Computed values

[r²SCAN] GaPt2Ag (space group I4/mmm): calculated band gap Eg = 0.00 eV
[r²SCAN+SOC] CrV3 (space group Fm-3m): calculated band gap Eg = 0.00 eV
[HSEsol+SOC] Pd2PtHf (space group P4/mmm): calculated band gap Eg = 0.00 eV
[PET-MAD-S 1.6 (machine-learned potential)] SnZnBaSi2 (space group I-4m2): lowest zone-center optical phonon frequency (negative if imaginary) = 89.24 cm⁻¹
[B3LYP] ordered Hf0.75Zr0.25Se2 (space group P2/m): calculated Eg^dir = 1.005 eV
[r²SCAN] silver (Ag) (space group Fm-3m), -1% uniaxial deformation along [110]: electron-phonon resistivity at 300 K = 1.8 micro-ohm cm [observed: unstrained Ag (Fm-3m): resistivity = 1.6 μΩ cm (bulk)]
[SCAN] AgMgNaF6 (space group P312): volume per atom = 12.8 Å³/atom
[PET-OMat-S+D3(BJ) (machine-learned potential)] Ca3Sr3GeO8 (space group C2/m), (001) biaxial strain, ε = -1.5%: E(ε) − E(0) = 5.389 meV/atom, mean in-plane stress σ∥ (positive = tensile) = -3.827 GPa
[PET-OMAD-S (machine-learned potential)] L12 SnPd3, (111) biaxial strain, ε = -1.5%: lowest zone-center optical phonon frequency (negative if imaginary) = 114.3 cm⁻¹
[PBEsol] SrTa2Si2C (space group P4/mmm) (remark: without LO-TO splitting): highest optical phonon frequency at Γ = 670 cm⁻¹
[PBEsol] CuMgCsSe2 (space group Cmme) (remark: doubtful: two programs disagree under PBEsol): lowest zone-center optical phonon frequency (negative if imaginary) = -51.53 cm⁻¹
[r²SCAN+D3(BJ)-ATM] CsFr3At4 (space group Im-3m): heat of formation = -1.78 eV per atom
[r²SCAN+SOC] MoW4Ta2 (space group R-3m): near-Fermi-level density of states (DOS, window half-width ≈ 0.2 eV) = 0.357 states/eV per atom
[HSE06] ordered MgS0.2Te0.8 (space group R3m): calculated Eg^dir = 2.721 eV, mh* (harmonic average over directions) = 0.508 m_e
[r²SCAN] chalcopyrite copper indium telluride: largest normal-mode wavenumber at the simulation cell's Brillouin-zone center = 170.4 cm⁻¹
[LDA] Y2SSe2 (space group R-3m): calculated Eg^dir = 2.064 eV
[HSE06] OsThH6 (space group R-3m): calculated Eg^dir = 3.695 eV
[PBEsol+DMFT] RhPI2 (space group P3m1): largest lasting magnetic moment of any d shell in the paramagnetic regime = 0.000 Bohr magnetons, largest instantaneous d-shell magnetic moment = 1.151 Bohr magnetons
[PBEsol] Ca3In2Ge (space group Cmmm): Hill shear modulus = 24.32 GPa, polycrystalline Young's modulus (Hill) = 60.92 GPa, intraband plasma frequency ωp (isotropic average) = 3.854 eV, orientationally averaged ρλ figure of merit = 26.56 10⁻¹⁶ Ω m², Poisson's ratio (Voigt–Reuss–Hill average) = 0.252, longitudinal sound velocity vl (polycrystalline) = 4.023 km/s
[PBEsol] PtRuTiHfSb2 (space group Cc), +2.4% uniaxial deformation along [010]: E(ε) − E(0) = 6.065 meV/atom, uniaxial tensile stress (negative in compression) = 4.129 GPa
[PBEsol] InBN2 (space group I-42d): bulk modulus = 229 GPa
[B3PW91] Hg5MgSe4Te2 (space group P31m): calculated band gap Eg = 0.65 eV
[r²SCAN] Ga2CuLiSe4 (space group I-42m), +0.5% uniaxial deformation along [100] (remark: without LO-TO splitting): highest optical phonon frequency at Γ = 379 cm⁻¹
[PBEsol+D3] Te2As2Se (space group R-3m): lowest zone-center optical phonon frequency (negative if imaginary) = 60.79 cm⁻¹
[PET-OMat-S (machine-learned potential)] Al4Ga3InSb8 (space group R3m): volume per atom = 30.9 Å³/atom
[r²SCAN+D3(BJ)] cubic indium phosphide (space group F-43m), under +5.4% shear between [001] and [110]: calculated Eg^dir = 0.865 eV [observed: unstrained InP (F-43m): band gap = 1.42 eV]
[MS0] AlGa5In2As8 (space group P3m1), in the In2Ga5AlP8 lattice: calculated band gap Eg = 0.49 eV
[r²SCAN+rVV10] Ge2TeSe4S2 (space group C2), -2% uniaxial deformation along [010]: near-Fermi-level density of states (DOS, window half-width ≈ 0.2 eV) = 0.091 states/eV per atom, E(ε) − E(0) = 2.757 meV/atom, uniaxial tensile stress (negative in compression) = -1.844 GPa
[HSE06] tetragonal yttrium niobate: volume per atom = 12.3 Å³/atom [observed: YNbO4 (C2/c): volume = 12.22 Å³/atom (diffraction)]
[HSE06] Ba2Ta2O7 (space group Cmcm), at 20 GPa: calculated band gap Eg = 3.53 eV
[HSE06] Pd3Al2 (space group I4/mmm): near-Fermi-level density of states (DOS, window half-width ≈ 0.2 eV) = 0.262 states/eV per atom
[r²SCAN] zincblende boron nitride, under +1.5% shear between [110] and [001]: lowest zone-center optical phonon frequency (negative if imaginary) = 1019 cm⁻¹